Relaxed structures from a DFT study of interstitial B in ZrO2 (P42/nmc)

They can include metastable forms and reference structures, such as a clean host or a free molecule. Learned potentials proposed many of the starting structures, and made any amorphous part.

A periodic cell (BO40Zr20, charge +1), relaxed in r2SCAN with forces of up to 0.17 eV/Å left:
61
Lattice="3.6008 7.2017 -5.2272 3.6008 7.2017 5.2272 7.2017 -3.6008 -5.2272" pbc="T T T"
O 9.722 2.634 -8.009
O 8.132 4.651 -7.629
Zr 6.305 4.456 -6.574
Zr 9.862 4.498 -6.508
O 6.599 6.204 -5.685
O 6.153 2.729 -5.449
O 10.056 2.672 -5.45
O 9.841 6.358 -5.385
O 13.69 10.188 -5.264
O 8.039 1.082 -5.069
O 8.169 4.318 -5.071
O 4.529 4.673 -5.055
O 11.861 8.042 -5.044
O 5.068 8.015 -4.726
O 7.539 8.187 -4.726
Zr 8.097 -0.731 -4.139
Zr 4.464 2.795 -4.115
Zr 8.111 6.131 -4.138
Zr 11.705 9.9 -4.115
B 6.304 8.101 -3.926
Zr 4.599 -0.862 -3.737
Zr 8.105 2.699 -3.735
Zr 4.333 6.294 -3.712
Zr 11.608 6.263 -3.736
Zr 8.274 9.908 -3.711
O 6.389 6.865 -3.126
O 6.218 9.336 -3.126
O 2.77 2.591 -2.981
O 6.475 -0.927 -2.795
O 6.246 2.545 -2.808
O 9.963 2.857 -2.807
O 9.732 6.327 -2.795
O 10.087 9.966 -2.782
O 8.391 0.715 -2.588
O 7.818 4.684 -2.588
O 4.562 4.564 -2.467
O 8.045 11.639 -2.468
O 11.676 7.95 -2.4
O 4.624 0.687 -2.164
O 4.408 7.807 -2.165
O 8.201 8.396 -2.167
Zr 2.702 0.899 -1.434
Zr 6.612 0.863 -1.432
Zr 9.597 4.537 -1.431
Zr 2.701 4.544 -1.346
Zr 9.947 8.103 -1.279
Zr 6.269 4.194 -1.192
Zr 6.304 8.101 -1.19
Zr 6.339 12.009 -1.193
O 2.408 2.796 -0.458
O 6.09 6.179 -0.46
O 6.519 10.023 -0.462
O 9.968 6.243 -0.157
O 6.12 2.414 -0.037
O 4.476 4.327 0.17
O 7.949 4.557 0.184
O 7.995 8.034 0.355
O 4.613 8.168 0.358
Zr 4.542 6.204 1.112
O 6.237 6.411 2.248
O 4.381 8.318 3.066

A periodic cell (BO40Zr20, charge +1), relaxed in HSE06:
61
Lattice="3.6008 7.2017 -5.2272 3.6008 7.2017 5.2272 7.2017 -3.6008 -5.2272" pbc="T T T"
O 9.722 2.627 -8.026
O 8.133 4.659 -7.615
Zr 6.303 4.456 -6.573
Zr 9.861 4.5 -6.507
O 6.593 6.197 -5.685
O 6.145 2.729 -5.464
O 10.063 2.671 -5.464
O 9.834 6.359 -5.399
O 13.697 10.182 -5.273
O 8.032 1.082 -5.052
O 8.176 4.318 -5.053
O 4.517 4.665 -5.035
O 11.853 8.043 -5.039
O 5.074 8.02 -4.718
O 7.533 8.182 -4.718
Zr 8.095 -0.728 -4.139
Zr 4.462 2.79 -4.121
Zr 8.114 6.129 -4.138
Zr 11.705 9.902 -4.128
B 6.304 8.101 -3.926
Zr 4.594 -0.86 -3.731
Zr 8.105 2.7 -3.723
Zr 4.331 6.291 -3.712
Zr 11.614 6.261 -3.731
Zr 8.277 9.911 -3.712
O 6.385 6.871 -3.133
O 6.222 9.331 -3.133
O 2.77 2.59 -2.988
O 6.468 -0.916 -2.816
O 6.246 2.553 -2.812
O 9.963 2.849 -2.812
O 9.74 6.316 -2.815
O 10.087 9.973 -2.799
O 8.384 0.709 -2.577
O 7.825 4.691 -2.578
O 4.563 4.571 -2.453
O 8.045 11.632 -2.452
O 11.676 7.941 -2.387
O 4.618 0.685 -2.157
O 4.401 7.811 -2.165
O 8.207 8.391 -2.167
Zr 2.703 0.899 -1.427
Zr 6.6 0.87 -1.435
Zr 9.608 4.53 -1.435
Zr 2.703 4.544 -1.346
Zr 9.947 8.1 -1.278
Zr 6.274 4.205 -1.188
Zr 6.304 8.102 -1.197
Zr 6.333 11.998 -1.189
O 2.413 2.802 -0.458
O 6.09 6.186 -0.467
O 6.519 10.016 -0.468
O 9.976 6.241 -0.171
O 6.113 2.421 -0.047
O 4.487 4.335 0.191
O 7.956 4.559 0.188
O 7.994 8.033 0.362
O 4.615 8.169 0.364
Zr 4.543 6.209 1.105
O 6.236 6.412 2.241
O 4.389 8.316 3.072

A periodic cell (BO40Zr20, charge +1), relaxed in DD-RSH-CAM with forces of up to 0.12 eV/Å left:
61
Lattice="3.6008 7.2017 -5.2272 3.6008 7.2017 5.2272 7.2017 -3.6008 -5.2272" pbc="T T T"
O 9.717 2.625 -8.039
O 8.133 4.666 -7.602
Zr 6.302 4.455 -6.577
Zr 9.858 4.502 -6.502
O 6.584 6.19 -5.684
O 6.136 2.729 -5.478
O 10.072 2.671 -5.478
O 9.822 6.36 -5.414
O 13.696 10.179 -5.284
O 8.03 1.087 -5.04
O 8.178 4.312 -5.04
O 4.505 4.655 -5.022
O 11.852 8.041 -5.03
O 5.081 8.023 -4.714
O 7.527 8.179 -4.714
Zr 8.097 -0.725 -4.137
Zr 4.458 2.78 -4.126
Zr 8.112 6.124 -4.136
Zr 11.705 9.902 -4.135
B 6.304 8.101 -3.926
Zr 4.583 -0.856 -3.725
Zr 8.104 2.7 -3.716
Zr 4.327 6.293 -3.716
Zr 11.625 6.256 -3.725
Zr 8.28 9.909 -3.715
O 6.382 6.878 -3.137
O 6.226 9.324 -3.138
O 2.774 2.591 -2.986
O 6.459 -0.903 -2.829
O 6.244 2.554 -2.822
O 9.965 2.847 -2.821
O 9.749 6.304 -2.829
O 10.092 9.976 -2.811
O 8.381 0.709 -2.567
O 7.827 4.69 -2.567
O 4.563 4.583 -2.437
O 11.676 7.933 -2.372
O 8.045 11.619 -2.438
O 4.616 0.691 -2.152
O 4.392 7.821 -2.167
O 8.215 8.381 -2.168
Zr 2.702 0.899 -1.42
Zr 6.596 0.871 -1.438
Zr 2.705 4.545 -1.35
Zr 9.613 4.529 -1.438
Zr 9.95 8.099 -1.274
Zr 6.274 4.208 -1.186
Zr 6.303 8.101 -1.205
Zr 6.333 11.995 -1.186
O 2.423 2.811 -0.457
O 6.095 6.187 -0.472
O 6.513 10.014 -0.473
O 9.987 6.241 -0.186
O 6.113 2.424 -0.057
O 4.5 4.345 0.205
O 7.957 4.561 0.197
O 7.996 8.03 0.361
O 4.613 8.172 0.362
Zr 4.548 6.221 1.101
O 6.233 6.41 2.242
O 4.39 8.311 3.076
